DFT results

formula & space group & system & functional & remark & result & expt. \\
\hline
Zr6NiGa2 & P-62m & - & r²SCAN & - & mean atomic volume 19.9 Å3/atom & - \\
monoclinic As2Te3(100)/cubic ZnS(110) interface, lattice match 2 & - & - & r2SCAN+rVV10 & - & separation work 0.239 J m⁻²; shortest nearest-neighbour distance across the interface 2.84 Å; interface dipole barrier -0.573 eV & - \\
monoclinic NdSe2(10-2)/rhombohedral RbSmSe2(10-14) interface & - & - & r2SCAN+rVV10 & - & separation work 0.743 J m⁻²; shortest nearest-neighbour distance across the interface 2.80 Å; interface dipole barrier 1.66 eV & - \\
Ga3AlP4 & I-42m & partner: Mg(0001), face: (1 0 2) & r²SCAN & - & work of adhesion Wad on Mg(0001) (r2SCAN) 0.90 J m⁻²; adhesion-to-cohesion ratio for contact with magnesium (0001) at the r²SCAN level 0.74; r2SCAN interface energy with Mg(0001) 0.66 J m⁻² & - \\
β-(In0.125Ga0.875)2O3/β-Ga2O3 interface, (−201) orientation, at the in-plane lattice constant of β-Al0.25Ga1.75O3 & - & - & a dielectric-dependent hybrid with spin–orbit coupling & - & CBM of β-Ga2O3 relative to β-(In0.125Ga0.875)2O3 0.0493 eV; theoretical bandgap of β-(In0.125Ga0.875)2O3 4.90 eV; theoretical bandgap of β-Ga2O3 5.12 eV & - \\
film of Bi3Ir on a-HfO2 & - & - & r²SCAN & a learned potential made the glass & metal work function after separation from the dielectric 3.94 eV; work per unit area to separate the interface without relaxation 0.184 J m⁻² & - \\
ScF3 & Pm-3m & - & r²SCAN & - & mean atomic volume 16.4 Å3/atom & volume 16.15 Å³/atom (300 K, diffraction) \\
trigonal Sc2C(0001)/face-centered cubic Al(111) interface & - & - & r2SCAN+rVV10 & - & separation work 2.45 J m⁻²; shortest nearest-neighbour distance across the interface 2.86 Å; Φ(Sc2C) − Φ(Al) 0.245 eV & - \\
Cmcm Zr3AlN(001) on P-4m2 CdZnTe2(100) [zincblende (110)] & - & - & r2SCAN+rVV10 & - & shortest nearest-neighbour distance across the interface 2.87 Å; interface dipole barrier -0.498 eV & - \\
Fm-3m Al(110) on Fd-3m CoAl2O4(110) & - & - & r2SCAN+rVV10 with HSE06 band edges & this method failed a lab check: a barrier's change between two metals on one substrate & Schottky barrier to the conduction band 2.65 eV; Schottky barrier to the valence band 2.44 eV & - \\
C2/m CuAl(11-2) on P63/mmc PtSn(10-11) & - & - & r2SCAN+rVV10 & - & separation work 3.07 J m⁻²; shortest nearest-neighbour distance across the interface 2.37 Å; Φ(CuAl) − Φ(PtSn) -0.440 eV & - \\
Cmcm ZrSi2(021) on R3m CsGeI3(11-20) & - & - & r2SCAN+rVV10 & - & shortest nearest-neighbour distance across the interface 2.46 Å; interface dipole barrier 0.0486 eV & - \\
P63/mmc Ti2AlC(0001) on Pm-3m LaB6(111) & - & - & r2SCAN+rVV10 & - & separation work 3.85 J m⁻²; shortest nearest-neighbour distance across the interface 2.40 Å; Φ(Ti2AlC) − Φ(LaB6) 0.833 eV & - \\
V5Se4 & I4/m & ISPIN = 1 & r²SCAN & - & ρ_calc 6.20 g/cm^3; cohesive energy of the solid 4.45 eV/atom; DOS at EF 0.452 per eV per atom & - \\
cubic Na2S(111)/cubic InP(111)A, lattice match 3 & - & - & r2SCAN+rVV10 with HSE06 band edges & - & VBM of Na2S relative to InP -2.12 eV; CBM of Na2S relative to InP 0.0873 eV & - \\
cubic CaO(100)/rhombohedral BaSiF6(11-20) interface & - & - & r2SCAN+rVV10 & - & separation work 0.524 J m⁻²; shortest nearest-neighbour distance across the interface 2.36 Å; interface dipole barrier -0.848 eV & - \\
cubic Mg2Sn(111)/tetragonal Ba2ZnN2(101), lattice match 2 & - & - & r2SCAN+rVV10 with HSE06 band edges & - & VBM of Mg2Sn relative to Ba2ZnN2 1.39 eV; CBM of Mg2Sn relative to Ba2ZnN2 0.248 eV & - \\
cubic SnTe(111)/hexagonal PbI2(0001) [4H polytype] interface & - & - & r2SCAN+rVV10 & - & separation work 0.237 J m⁻²; shortest nearest-neighbour distance across the interface 3.66 Å; interface dipole barrier 0.232 eV & - \\
Ga/CdSe(000-1) & - & - & r²SCAN & - & interface energy 0.330 J m⁻² & - \\
tetragonal Ba2ZnN2(001)/cubic Si(110), lattice match 2 & - & - & r2SCAN+rVV10 with HSE06 band edges & - & VBM of Ba2ZnN2 relative to Si 0.263 eV; CBM of Ba2ZnN2 relative to Si 0.331 eV & - \\
P63/mmc Zr(10-11) on I-42m Zr3GeO8(101), fit 2 & - & - & r2SCAN+rVV10 & - & shortest nearest-neighbour distance across the interface 2.07 Å; interface dipole barrier 1.36 eV & - \\
CdBr2 on In2Se3-tet & - & - & r2SCAN+rVV10 with HSE06 band edges & - & CBM of CdBr2 relative to In2Se3-tet 0.470 eV & - \\
M-fergusonite PrNbO4(110)/α-CaF2(111), lattice match 2 & - & - & r2SCAN+rVV10 with HSE06 band edges & 4f levels left out & VBM of PrNbO4 relative to CaF2 3.13 eV; CBM of PrNbO4 relative to CaF2 -1.12 eV & - \\
monoclinic CuNbO3(110)/rhombohedral CuRhO2(10-14) interface & - & - & r2SCAN+rVV10 & - & shortest nearest-neighbour distance across the interface 1.84 Å & - \\